At the DFT (PBEsol) level, the (11-20) surface plane of Sr-Mg-Zn compound SrMgZn2 in R-3m (film thickness 6.9 Å) shows an electronic density of states near the Fermi level (within about 0.2 eV) of 0.803 states/eV per atom. At the rSCAN level, a substitutional Pb impurity at the Y site in yttrium aluminum oxide (YAlO3) in Pnma (substitution level 1/8) shows a total spin magnetic moment of the cell of 1 μB and a maximum local spin moment of 0.229 μB. At the AM05 level, a (11-20)-oriented InGa3PAs3 surface in R3m (film thickness 10.1 Å) (remark: doubtful: it includes the strain energy of another functional's geometry) shows a γ_surf of 0.56 J/m2. At the r2SCAN meta-GGA level, a neutral vacant In site (site 6 of 6) in In2NAs in P1 (pure-element reservoirs, 24-atom supercell) shows a ΔEf of 4.03 eV. According to DFT (PBEsol), potassium rubidium bromide (KRb5Br6) in Cm has an electron band mass of 0.37 m0. According to HSE06 hybrid DFT, a neutral Ag vacancy (12-fold site) in Ag6Sn5 in C2/m (33-atom cell, Ag-rich) (remark: doubtful: it includes the strain energy of another functional's geometry) has a ΔEf of 0.65 eV. According to TASK, a neutral C-on-B antisite defect in RbBC4N4 in I41/a (supercell of 40 atoms) has a total spin magnetic moment of the cell of 0.995 μB and a maximum local spin moment of 0.078 μB. At the SevenNet-l3i5 (machine-learned potential) level, a neutral Pt-on-S antisite defect in cesium platinum sulfide (Cs2Pt3S4) in Fmmm (pure-element reservoirs, 36-atom supercell) shows a ΔEf of 2.55 eV. According to HSE06 hybrid DFT, a substitutional Cl impurity at the O site in strontium titanium chromium oxide (Sr2TiCrO6) in Fm-3m (substitution level 1/24) has a total spin magnetic moment of the cell of 9 μB and a maximum local spin moment of 2.367 μB. At the optB88-vdW level, a substitutional Ga impurity at the Si site in beta-ZrSi (substitution level 1/12) (remark: doubtful: it includes the strain energy of another functional's geometry) shows an energy of substitution of 0.25 eV. At the BEEF-vdW level, the (101) surface plane of Mn-Au-Ag compound MnAu4Ag in P4/mmm (film thickness 6.3 Å) (remark: not the ground state) shows an electronic density of states near the Fermi level (within about 0.2 eV) of 0.374 states/eV per atom, a spin polarisation of the electronic states near the Fermi level of -20.75 % and a maximum local spin moment of 4.112 μB. At the r2SCAN meta-GGA level, CaYB2O6 in R-3 shows an electronic density of states near the Fermi level (within about 0.4 eV) of 0.512 states/eV per atom. According to r2SCAN meta-GGA, a substitutional S impurity at the Se site (next to 2 Mo and 1 Ta) in tantalum molybdenum selenide (TaMoSe4) in Pmma (substitution level 1/16) has an electronic density of states near the Fermi level (within about 0.4 eV) of 0.508 states/eV per atom. According to DFT (PBEsol), the (110) surface plane of vanadium antimonide (V5Sb4) in I4/m (film thickness 20.7 Å) has a vacuum work function of 4.34 eV. According to HSE06 hybrid DFT, Bi substituting for Sn in Hf4NiSn in P4/mcc (1 in 4) has an electronic density of states near the Fermi level (within about 0.4 eV) of 0.699 states/eV per atom. According to DFT-LDA, a neutral vacant Y site in yttrium aluminum silicide (YAlSi) in P31m (pure-element reservoirs, 54-atom supercell) (remark: doubtful: it includes the strain energy of another functional's geometry) has a ΔEf of 3.26 eV. At the r2SCAN meta-GGA level, strontium hafnium selenide (Sr2HfSe4) in P21/m shows a formation energy per atom of -1.92 eV/atom. At the vdW-DF2 level, the Mg-Pt-Sn compound Mg2PtSn in P4/mmm shows an incompressibility of 47 GPa. At the DFT (PBEsol) level, potassium iridium selenide (KIrSe2) in R-3m shows an elastic tensor component C13 of 36.12 GPa, an elastic tensor component C33 of 65.08 GPa, an elastic tensor component C44 of 29.12 GPa, a VRH Poisson's ratio of 0.265, a longitudinal sound velocity vl (polycrystalline) of 3.844 km/s and a transverse sound velocity vt of the polycrystalline aggregate of 2.174 km/s. At the r2SCAN meta-GGA level, vanadium molybdenum silicide (V2MoSi) in Ama2 shows a cell length a of 4.725 angstrom, a cell parameter along the b axis of 6.720 angstrom and a c-axis length of 6.726 angstrom. According to HSE06+D3(BJ), Cd substituting for Ga (site 2 of 4) in δ-GaSe in P63mc (4.17% Cd) (remark: doubtful) has a total spin magnetic moment of the cell of 0.500 μB and a maximum local spin moment of 0.085 μB. At the HSE06 hybrid DFT level, a neutral vacant Al site in platinum aluminum oxide (PtAlO4) in I41md (supercell of 24 atoms) shows an electronic density of states near the Fermi level (within about 0.4 eV) of 0.366 states/eV per atom. According to r2SCAN meta-GGA, a neutral vacant Pt site in Mg-Rh-Pt-Au compound Mg4Rh2PtAu in R-3m (pure-element reservoirs, 32-atom supercell) has a ΔEf of 2.27 eV. According to rev-vdW-DF2, the (001) surface of RbSrCl3 in Pnma (7.6 Å film) has an E_vac − E_VBM of 6.77 eV. According to BLYP, a substitutional Fe impurity at the Nb site in Cr3Si-type Nb3Al (substitution level 1/24) (remark: doubtful: it includes the strain energy of another functional's geometry) has an energy of substitution of 0.34 eV. At the AM05 level, a film with its surfaces parallel to the (11-20) planes of Hg-Sn-Bi compound HgSnBi2 (~9 Å thick ({110} of the parent cubic lattice), outermost Hg replaced by Zn) shows a vacuum work function of 4.16 eV. According to r²SCAN+rVV10, Pb3Zn2S2Te3 in Cm has a computed direct band gap of 1.248 eV. According to r²SCAN-L, AgPSe in Pnma (remark: doubtful: the average over energy may be far from the value at the Fermi level itself, and can even change the other way) has an electronic density of states near the Fermi level (within about 0.4 eV) of 0.132 states/eV per atom. At the DFT (PBEsol) level, a (010)-oriented GaAl2P2Sb surface in Cm (film thickness 4.0 Å) shows an EA of 3.80 eV. At the r2SCAN meta-GGA level, a substitutional Cu impurity at the Ca site in lithium calcium magnesium chloride (Li2CaMgCl6) in R3 (substitution level 1/4) (remark: doubtful: the run may have ended in a false, metastable or unconverged electronic or spin state) shows an energy of substitution of 6.76 eV. According to DFT-LDA, Sb2Te3 in P-3m1 (remark: doubtful: it includes the strain energy of another functional's geometry) has a formation energy per atom of -0.09 eV/atom. Measurements on Sb2Te3 (R-3m) find a formation enthalpy of -59.05 kJ/mol, or -0.1224 eV/atom (powder, 298 K, EMF with glycerol electrolyte). According to r2SCAN meta-GGA, a neutral interstitial C atom in calcium niobium oxide (Ca6NbO8) in I4/mmm (supercell of 30 atoms) has an electronic density of states near the Fermi level (within about 0.4 eV) of 0.002 states/eV per atom.